Kr (Im-3m) | SevenNet-0+D3(BJ) (machine-learned potential) | mean atomic volume 50.6 Å³/atom
HfPt2Se3Te3 (P3m1) | optB88-vdW | mean atomic volume 25.9 Å³/atom
monoclinic zirconium trisulphide (P21/m, no. 11) | r2SCAN+D3(BJ) | mean atomic volume 20.8 Å³/atom
rhombohedral ordered SnS0.4Se0.2Te0.4 (R-3m, no. 166), under biaxial strain of +0.8% in the (0001) plane | PET-OMAD-S (machine-learned potential) | mean atomic volume 27.1 Å³/atom
cubic Ba6MgPbO2 (Fm-3m, no. 225), under biaxial strain of -1% in the (001) plane | r2SCAN meta-GGA | mean atomic volume 33.6 Å³/atom
Y2CoPdC (P4/mmm), +2% biaxial strain in the (001) plane | BEEF-vdW | mean atomic volume 18.6 Å³/atom
monoclinic Ca2N2Br (C2/c, no. 15), under biaxial strain of +0.5% in the (010) plane | PET-MAD-S 1.6 (machine-learned potential) | mean atomic volume 18.3 Å³/atom
Fe2C (I4/mcm) | r2SCAN meta-GGA (remark: doubtful) | mean atomic volume 9.0 Å³/atom
trigonal Si9C7 (P3m1, no. 156) | r2SCAN+rVV10 (remark: doubtful: the cell's symmetry or starting geometry may have kept it from a lower structure) | mean atomic volume 11.3 Å³/atom
tetragonal WPt4 (I4/m, no. 87) | GGA-PBEsol | mean atomic volume 15.0 Å³/atom
cubic AuPAs (P213, no. 198) | r2SCAN+SOC | mean atomic volume 18.9 Å³/atom
fcc nickel | MACE-MPA-0 (machine-learned potential) | mean atomic volume 10.9 Å³/atom [expt.: volume = 10.94 Å³/atom (diffraction)]
tetragonal MgPt5Al4 (P4/mmm, no. 123) | GGA-PBEsol | mean atomic volume 14.6 Å³/atom
L12 TiPd3, under uniaxial strain of -3.6% in the [111] direction | rSCAN | mean atomic volume 14.5 Å³/atom [expt.: unstrained TiPd3 (Pm-3m): volume = 13.94 Å³/atom (diffraction)]
monoclinic PoSe2 (C2/m, no. 12) | r2SCAN+D3(BJ) | mean atomic volume 29.3 Å³/atom
cubic AuBiF6 (Fm-3m, no. 225) | GGA-PBEsol | mean atomic volume 20.3 Å³/atom